Simulation summary

| crystal | symmetry | case | theory | remark | result | lab value |
|---|---|---|---|---|---|---|
| Mg₃Zn₂S₃Se₂ | R3m | ε = -2.25% along [11̄00], all other strain components zero | GGA-PBEsol | - | ⟨d_NN⟩ 2.376 Å; minimum first-shell coordination distance d_min of Mg 2.414 Å; maximum first-shell Mg–neighbour separation r_max 2.563 Å | - |
| MgCd₇O₈ | P3m1 | - | GW (G0W0@r²SCAN) | - | theoretical bandgap energy 0.69 eV | - |
| stannite Cu₂ZnGeS₄ | - | - | r²SCAN50 | - | atomic volume 18.7 Å³/atom | - |
| CS₂ | R3̄c | external pressure of 2 GPa | rVV10 | - | lowest q = 0 optical phonon frequency ν_opt (minus sign if imaginary) 21.55 cm^-1 | - |
| V2NbMoC3 | R3m | - | SevenNet-l3i5 (machine-learned potential) | - | atomic volume 11.1 Å³/atom | - |
| MgCd₂ZnSe₄ | R3m | same cell size and shape as MgCd₂ZnS₄ | GGA-PBEsol | - | theoretical bandgap energy 1.14 eV | - |
| Na₂SnGeTe₄ | Fmm2 | - | PET-OMat-S (machine-learned potential) | - | shear modulus (VRH average) 5.59 GPa; Young's modulus (Voigt–Reuss–Hill average) 15.18 GPa; VRH Poisson's ratio 0.357; polycrystalline longitudinal sound velocity 2.503 km s⁻¹; polycrystalline transverse sound velocity 1.179 km s⁻¹; elastic-constant Debye temperature T_D 116.9 K | - |
| CdPt₂Si₂ | C2/m | - | GGA-PBEsol | - | formation energy per atom -0.53 eV/atom | - |
| SiSe₂ | Ibam | - | HSE06 | - | D_calc 3.434 g/cm^3; ⟨d_NN⟩ 2.276 Å; lattice parameter a 6.407 Å; length of lattice vector b 14.11 Å; unit cell dimension c 11.95 Å; mean distance between the selenium site and the 2 closest atoms 2.293 Å | SiSe2 (phase not stated): density 3.665 g/cm³ |
| TiP₄ | C2/m | same cell size and shape as VP₄ | HISS | - | density of states within about 0.2 eV of the Fermi energy 0.332 states/eV per atom | - |
| SrCu₂In₂ | I4/mmm | - | GGA-PBEsol | - | density of states within about 0.2 eV of the Fermi energy 0.498 states/eV per atom; free-carrier plasma energy averaged over all directions 6.089 eV; in-plane Drude plasma frequency 6.489 eV; ħω_p,c 5.195 eV; bulk resistivity × MFP, directional mean 10.91 10⁻¹⁶ Ω m²; ρ_0λ within the basal plane 9.528 10⁻¹⁶ Ω m² | - |
| Ta₇WN₈ | P3̄m1 | - | GGA-PBEsol | - | polycrystalline longitudinal sound velocity 6.560 km s⁻¹; polycrystalline transverse sound velocity 3.841 km s⁻¹; elastic-constant Debye temperature T_D 579.0 K | - |
| MgCd₃Zn₂O₆ | P3m1 | - | GGA-PBEsol | without LO-TO splitting | top zone-centre optical mode 584 cm^-1 | - |
| SrMgSb | I4/mmm | - | SevenNet-0+D3(BJ) (machine-learned potential) | without LO-TO splitting | top zone-centre optical mode 173 cm^-1 | - |
| WC-type NbN | - | - | HSEsol | - | density of states within about 0.2 eV of the Fermi energy 0.035 states/eV per atom | - |
| chalcopyrite CuGaTe₂ | I4̄2d | - | GGA-PBEsol | - | incompressibility 56 GPa | bulk modulus 51.5 GPa (from speeds of sound) |
| ScRhNiZn | F4̄3m | - | GGA-PBEsol | - | density of states within about 0.2 eV of the Fermi energy 0.535 states/eV per atom; mean Fermi speed 3.425 10⁵ m/s; shear modulus (VRH average) 36.93 GPa; Young's modulus (Voigt–Reuss–Hill average) 102.7 GPa; elastic constant C11 171.1 GPa; elastic constant C12 148.8 GPa | - |
| CsLiHgTe₂ | I4̄m2 | - | LDA | - | atomic volume 30.8 Å³/atom | - |
| Rb₂Li₂CaZnSe₄ | C222 | applied [010]–[001] shear of +2.25% | GGA-PBEsol | - | ε_s 10.9 | - |
| Ti₂InC | P6₃/mmc | ε = -2.25% along [0001], all other strain components zero | HSE06 | without LO-TO splitting | top zone-centre optical mode 660 cm^-1 | - |
| β-BaZrP₂O₈ | - | - | HSE06 | - | lowest q = 0 optical phonon frequency ν_opt (minus sign if imaginary) -38.88 cm^-1 | - |
| Mg₄PdCu | I422 | - | r²SCAN | - | formation energy per atom -0.31 eV/atom | - |
| VRuPtAu | Pmmm | - | r²SCAN+D3(BJ)-ATM | doubtful | formation energy per atom -0.14 eV/atom | - |
| NiAg₄Sn | C2/m | same cell size and shape as PdAg₄Sn | LDA | - | density of states within about 0.2 eV of the Fermi energy 0.441 states/eV per atom | - |